Computed values

AsSbSeTe2 [R3m], sheet, 3 layers | PBE+D3(BJ) | ⟨d_NN⟩ 2.883 Å | separation of the outermost nuclei along the surface normal 26.08 Å | average layer-to-layer distance 9.635 Å
(110) AlV2Zn surface [P4/mmm, No. 123], 7.3 Å thick layer | GGA-PBEsol | surface formation energy 2.02 J/m2
Sb4S3Te3 [Cm], sheet, 2 layers | r²SCAN+rVV10 | computed band gap 0.42 eV
Ta3Cu [Pm-3m], (111) surface, 4.6 Å film | r²SCAN (remark: doubtful: it includes the strain energy of another functional's geometry) | surface formation energy 2.46 J/m2
MgCdSSe [P3m1], (11-20) surface, 4.2 Å film | GGA-PBEsol | electron affinity (EA) 3.59 eV
Sr-122 (SrFe2As2) [I4/mmm, No. 139], (101) surface, 7.5 Å thick layer | MACE-MPA-0 (machine-learned potential) | surface formation energy 0.99 J/m2
ZrNiSi2 [Pmn21], (100) surface, 7.7 Å film | DFT-LDA | electronic DOS in a window of about ±0.2 eV centered on the Fermi energy 0.328 states/eV per atom
Mg2O3Zn [P-3m1, No. 164] | DFT-LDA | length of lattice vector a 2.960 Å | c lattice constant 14.48 Å
ordered Si0.375Ge0.625 [P-43m, No. 215] | PET-OMat-S (machine-learned potential) | average volume per atom 22.4 Å³/atom
CHfN2Ti2 [Imm2, No. 44] | DFT-LDA | computed band gap 0.00 eV
V2HfSi [Fm-3m], (110) surface, 6.5 Å film | GGA-PBE (remark: doubtful) | E_vac − E_F 3.85 eV
GaAlO3 [R32] | r²SCAN | computed band gap 4.83 eV; vs experimental value: GaAlO3 (alloy, R-3c): band gap = 6.45 eV (film, XPS energy-loss onset)